Computed values

[PBEsol] Al₂Rb₂SSe₃ (space group Pm): calculated band gap = 2.71 eV
[HSE06] BeCdSeTe (space group P-4m2): calculated band gap = 2.10 eV
[HSE06] Br₂Cl₂In₂Pb (space group C2/m): calculated band gap = 2.26 eV
[PBEsol] AsLiSSe (space group Cm), +1% biaxial strain in (100), no Poisson relaxation: calculated band gap = 0.42 eV
[SCAN] AuRu₃Y₂ (space group R-3m): calculated band gap = 0.00 eV
[HSE06] Cd₂MgTe₃ (space group C2): calculated band gap = 1.50 eV
[PBEsol] AuNb₃ (space group Pm-3n), under biaxial strain of -1.5% in the (111) plane: calculated band gap = 0.00 eV [experimental value: unstrained AuNb3 (A15, Pm-3n): band gap = 0 eV (a metal, no gap)]
[HISS] Bi₂ClLaO₄ (space group P4/mmm): calculated band gap = 2.63 eV [experimental value: Bi2ClLaO4 (P21/c): band gap = 2.79 eV (powder, optical absorption edge)]
[DD-RSH-CAM] C₂₀H₁₀N₂ (space group P-1): calculated band gap = 2.23 eV
[LDA] As₃P₅Zn₄ (space group P1): calculated band gap = 1.29 eV
[DD-r2SCANH] Al₂In₃P₅ (space group R3m), under biaxial strain of -3% in the (11-20) plane: calculated band gap = 1.53 eV [experimental value: Al2In3P5 (alloy, P63mc): band gap = 2.23 eV (nanostructure, 300 K, photoluminescence)]
[PBEsol+D3(BJ)] CdZn (space group Pm-3m): calculated band gap = 0.00 eV